Simulation summary

When B3 aluminium arsenide is calculated with DFT-HSE06, the computed minimum vertical gap between the valence and conduction bands is 2.93 eV. Experiment gives AlAs (F-43m) a smallest direct gap of 2.9 eV (zinc blende, photoresponse of surface barrier contact).
When GaAs:Be (50% GaP, [Be] = 10^18.95 cm⁻³, growth temperature 1000 °C, anion share 0.45) is calculated with our DFT code (r2SCAN) (remark: in holes, at the solubility limit), the log₁₀(doping limit/cm⁻³) is 20.54.
We ran r2SCAN+rVV10 on Mg2TlNaCl6 (P-31m, No. 162) and found that its self-trapping energy for holes is 0.63 eV and its STH level depth is 1.65 eV.
We ran PET-MAD, by classical dynamics on ZnPb2Ba2F10 (I4/mmm, No. 139) (element: F, temperature: 800, vacancies: 0) (remark: from simulated cells that differ widely) and found that its base-10 logarithm of the tracer self-diffusion coefficient of fluorine (or an upper bound on it) in the perfect lattice at 800 K, from molecular dynamics with a universal machine-learning potential is -6.35 cm²/s, its log10 of the F-ion conductivity (or its upper bound) at 800 K in the defect-free crystal from MD with a universal machine-learning potential is -1.27 S/cm and its Arrhenius activation energy of F diffusivity in the defect-free lattice from MD with a universal interatomic potential is 0.72 eV.
We ran r2SCAN+rVV10 on a (112) slab of SnCs2F4 (I4mm, No. 107) and found that its E_surf is 0.17 J/m^2.
We ran r2SCAN+rVV10 on Sr3AsN (Pm-3m) and found that its V/N is 26.0 A^3/atom.
When Ba3O4I2 (C2/c, No. 15) is calculated with r2SCAN+rVV10, the ρ is 5.35 g/cm³, the energy above the convex hull of competing phases is 273 meV/atom and the crystal binding energy relative to isolated atoms is 4.40 eV per atom.
When CsMnO4 (F-43m) is calculated with DFT-r2SCAN, the ρ is 3.36 g/cm³, the energy above the convex hull of competing phases is 40 meV/atom and the crystal binding energy relative to isolated atoms is 4.10 eV per atom. Experimentally, CsMnO4 (orthorhombic, Pnma) has a density of 3.597 g/cm³.
We ran HSE (33% exact exchange) on 10^20.3 cm⁻³ Na-doped SnSe from growth at 700 °C and anion share 1 and found that its E_A − E_V is 0.00300 eV.
When a (110) slab of Ir12Lu11Sr (Cmmm, No. 65) is calculated with DFT-r2SCAN, the E_surf is 1.55 J/m^2.
When GaP with 5×10¹⁶ cm⁻³ Mg at +0.4% strain is calculated with VASP (PBEsol), the binding energy (BE) is 44.9 meV, the root-mean-square radius is 2.54 nm and the carrier freezeout temperature (T_fo) is 143 K.
We ran DD-RSH-CAM, with the vacuum from r2SCAN+rVV10 on the (111) surface of Tl2SiSe3 (P-1) and found that its IP (DD-RSH-CAM) is 5.24 eV and its DD-RSH-CAM electron affinity is 3.05 eV.
We ran DFT-r2SCAN on delafossite copper(I) gallium oxide and found that its V/N is 10.9 A^3/atom. Measurements on CuGaO2 (R-3m) find a volume of 11.32 Å³/atom (diffraction).
When magnesium-doped CuAlO2 with a dopant concentration of 10^20.7 cm⁻³, annealed at 550 °C after growth at 1100 °C, an anion share of 0.6, a copper share of 0 and a hydrogen partial pressure of 10^−0.5 bar is calculated with VASP (PBEsol) (remark: hydrogen from H2 or its compound with the anion, whichever gives it the lower chemical potential; in holes, at the solubility limit), the log₁₀(doping limit/cm⁻³) is 20.67.
When Cr3Li5O7 (P2_1/m, No. 11) is calculated with a learned potential, on slabs that it relaxed and DFT didn't, the weighted surface energy ⟨γ⟩ from the Wulff construction (slabs optimised with an ML potential, not with DFT) is 0.81 J/m^2, the area fraction of the dominant facet family in the Wulff shape (MLIP-relaxed slabs, no DFT relaxation) is 54 %, the Wulff shape flatness (MLIP-relaxed slabs, no DFT relaxation) is 2.8, the elongation of the equilibrium crystal shape from slabs relaxed with a machine-learned potential rather than DFT is 1.02 and the sphericity Ψ of the Wulff construction from slabs optimized with a machine-learned interatomic potential and not with DFT is 0.72.
When W2B (I4/mcm) is calculated with DFT-r2SCAN, the ρ is 17.03 g/cm³, the energy above the convex hull of competing phases is -13 meV/atom and the D(E_F) is 0.52 per eV per atom. In the lab, W2B (I4/mcm) shows a density of 17.09 g/cm³ (tetragonal, theoretical (X-ray) density).